Volume: theory against experiment

### LaCoB5O10 (P21/c)
| source | value | notes |
|---|---|---|
| expt. | 9.59 Å³/atom | diffraction |
| r2SCAN+U | 9.38 Å³/atom | calculated |

### antifluorite K2S
| source | value | notes |
|---|---|---|
| expt. | 33.65 Å³/atom | diffraction |
| LDA | 30.95 Å³/atom | calculated |
| PBE | 34.64 Å³/atom | calculated |
| vdW-DF-cx | 33.42 Å³/atom | calculated |
| PET-OMat (a learned potential that was trained on PBE), at its own relaxed structure and not DFT's | 34.74 Å³/atom | calculated |
| PBEsol | 32.65 Å³/atom | calculated |
| r2SCAN | 33.88 Å³/atom | calculated |
| HSE06 | 33.98 Å³/atom | calculated |
| PW91 | 34.17 Å³/atom | calculated |

### SrZn5 (Pnma)
| source | value | notes |
|---|---|---|
| expt. | 19.59 Å³/atom | diffraction |
| r2SCAN | 18.72 Å³/atom | calculated |

### BaYFeO4 (Pnma)
| source | value | notes |
|---|---|---|
| expt. | 13.70 Å³/atom | 295 K, diffraction |
| r2SCAN+U | 13.76 Å³/atom | calculated |